Calculated properties

[r2SCAN] paramontroseite VO₂ in Pnma: cell volume per atom = 10.5 Å^3/atom [experiment: volume = 11.21 Å³/atom (diffraction)]
[r2SCAN+rVV10] AgTcF7 in P-1: highest magnetic moment on any atom = 1.04 Bohr magnetons, saturation magnetic polarisation Js = 0.28 T